Computed values

At the r2SCAN, at 300 K with vibrations level, monoclinic NiP2 shows a r2SCAN volume at 300 K including vibrational effects of 14.78 A^3/atom. Experimentally, NiP2 (C2/c) has a volume of 14.59 Å³/atom (diffraction).
At the r2SCAN, at 300 K with vibrations level, Li3Br2Cl (P-3m1) shows a r2SCAN volume at 300 K including vibrational effects of 20.35 A^3/atom.
According to r2SCAN, at 300 K with vibrations, BaTb2NiO5 (Immm) has a r2SCAN volume at 300 K including vibrational effects of 13.92 A^3/atom. Experimentally, it has a volume of 13.90 Å³/atom (diffraction).
At the r2SCAN, at 300 K with vibrations level, ZnBeSi2O6 (C222) shows a r2SCAN volume at 300 K including vibrational effects of 12.35 A^3/atom.
According to r2SCAN, at 300 K with vibrations, RbTaMoO6 (P4_1) has a r2SCAN volume at 300 K including vibrational effects of 15.76 A^3/atom.
According to r2SCAN, at 300 K with vibrations, Hf4Al3 (P6/mmm) has a r2SCAN volume at 300 K including vibrational effects of 19.21 A^3/atom.
According to r2SCAN, at 300 K with vibrations, MgNi3B2 (P6222) has a r2SCAN volume at 300 K including vibrational effects of 9.94 A^3/atom.
At the r2SCAN, at 300 K with vibrations level, Ag10Te4Br3 (Cmcm) shows a r2SCAN volume at 300 K including vibrational effects of 25.48 A^3/atom. As measured, Ag10Te4Br3 (Cmcm) has a volume of 24.45 Å³/atom (293 K, diffraction).